First-principles data

Formula; Symmetry; Case; Theory; Remark; Result; measured
rocksalt OSr; -; -; revPBE+D3(BJ); -; me* 0.53 m0; electron mass = 0.77 m_e (polaron, Hall mobility)
Li2LuInI6; Fm-3m; -; DFT (PBE); -; ΔEf -0.93 eV per atom; -
C₃Ge₅; #215; +2% axial strain along [001] at fixed cross-section; GFN1-xTB (tight binding); -; calculated bandgap 0.00 eV; -
AlGa₂P₃; #36; biaxial ε∥ = +1.6%, (100) plane; DFT (PBEsol); -; "unit-cell parameter a 3.809 Å; b lattice parameter 20.27 Å; lattice parameter c 6.427 Å; ρ 3.471 g/cc; average nearest-neighbor distance 2.367 Å; shortest Ga nearest-neighbour distance 2.365 Å"; -
Hf₂O₈TiZr; #8; biaxial ε∥ = -1%, (010) plane; DFT (r2SCAN); -; "maximum first-shell bond length around titanium 2.026 Å; perpendicular strain ε⊥ along the (010) normal 0.729 %"; -
ordered Ga₀.₂Al₀.₈P; #44; -; DFT (PBEsol); doubtful; me* 0.33 m0; -
Co₃Ni₃PtW; #115; uniaxial strain ε = +1% along [110]; CHGNet 0.3.0 (machine-learned potential); -; volume per atom 11.9 Å³ per atom; -
wurtzite GaP; -; -; DFT (PBEsol); -; "G_Hill 52.60 GPa; E_VRH 130.7 GPa; second-order elastic constant C11 161.8 GPa; second-order elastic constant C12 53.50 GPa; second-order elastic constant C13 35.63 GPa"; GaP (F-43m): shear modulus = 55.3 GPa (isotropic average of measured elastic constants), Young's modulus = 139 GPa (polycrystal, 298 K)
O₄SiZr; #125; shear strain of +3% between the [100] and [001] directions; DFT (PBEsol); -; calculated minimum direct band gap 3.507 eV; -
GeO₅W; #107; external pressure of 8 GPa; GLLB-SC; -; calculated minimum direct band gap 4.175 eV; -
HfS₄Sn; -; freestanding sheet; DFT (PBEsol); -; calculated bandgap 0.26 eV; -
FeO₆Sr₂Ti; #225; -; SCAN; doubtful: the run may have ended in a false, metastable or unconverged electronic or spin state; "D(E) averaged from about 0.2 eV below to about 0.2 eV above EF 0.353 states/eV per atom; near-EF spin polarization -100 %; maximum local spin moment 1.608 Bohr magnetons"; -